First-principles data

Zr2CO in R-3m was studied in revTPSS (remark: doubtful: it includes the strain energy of another functional's geometry), where its formation energy from the elements equals -1.94 eV per atom.
Within PBE+D3(BJ), Mo2Se3Te in P3m1 (ε_[11-20] = -2.4%, uniaxial) is found to have a mean transverse strain ε_trans of 0.434 %.
PdNi2 intermetallic in Immm (ferromagnetic order) was studied in WC, where its density of electronic states g(E) within roughly 0.4 eV on either side of the Fermi level equals 1.535 states/eV per atom, its spin polarization ratio near the Fermi energy equals -64.77 % and its maximum local spin moment equals 0.767 Bohr magnetons.
CoPtNi2Si4 (cobalt platinum nickel silicide) in Pm (biaxial ε∥ = -1%, (010) plane) was studied in PET-OMat-S (machine-learned potential), where its volume per atom equals 12.8 A^3/atom.
Within HSE06, MoS3SeW in P3m1 is found to have a calculated direct gap Eg,dir of 1.324 eV.
O6STe in R-3 (under 3 GPa pressure) was studied in GW (G₀W₀@PBEsol), where its calculated VBM–CBM gap equals 2.89 eV.
Within PBEsol, δ-CsPbI3 in Pnma (+3.6% shear strain between [001] and [010]) is found to have a calculated VBM–CBM gap of 2.37 eV.
Within SevenNet-0 (machine-learned potential), K2AgCoF6 (potassium silver cobalt fluoride) in Fm-3m (remark: without LO-TO splitting) is found to have a highest Γ-point phonon frequency of 435 cm^-1.
Within PBEsol, a 2D sheet of GST124 (GeSb2Te4) is found to have a mean NN distance of 2.958 Å, a thickness t measured between outermost atomic centres of 10.74 Å, a unit-cell parameter a of 4.206 Å and an avg. NN distance at the Ge site (6 neighbors) of 2.949 Å.
Within PBE, Nb4O5S5 in P-1 (remark: doubtful) is found to have a density of electronic states g(E) within roughly 0.4 eV on either side of the Fermi level of 0.258 states/eV per atom.
BiRuFe2O6 (bismuth ruthenium iron oxide) in R3 was studied in PBEsol, where its density of electronic states g(E) within roughly 0.2 eV on either side of the Fermi level equals 0.534 states/eV per atom, its spin polarization ratio near the Fermi energy equals -82.07 % and its maximum local spin moment equals 3.547 Bohr magnetons.
VSn2 intermetallic in Fddd (ε_[010] = -0.8%, uniaxial) was studied in PBEsol, where its volume per atom equals 19.6 A^3/atom. As measured, unstrained VSn2 (Fddd) has a volume of 20.24 Å³/atom (diffraction).
Na4SbVAs4 in I222 was studied in PET-MAD-S 1.6 (machine-learned potential), where its volume per atom equals 26.8 A^3/atom.
rock-salt BaTe in Fm-3m was studied in PBEsol, where its mass per unit volume equals 5.246 g/cc, its mean NN distance equals 3.474 Å, its unit-cell parameter a equals 6.948 Å and its avg. NN distance at the Ba site (6 neighbors) equals 3.474 Å. In experiments on it, the density is 5.13 g/cm³ (298 K) and a = 7 Å (cF8).
CrO3Sb in R3c was studied in PBE+U, where its maximum local spin moment equals 2.920 Bohr magnetons.
Within revPBE+D3(BJ), beta-InSe in P63/mmc is found to have a bulk modulus of 30 GPa. Experiment gives InSe (3-layer polytype, R3m) a bulk modulus of 35 GPa (ultrasonic measurement).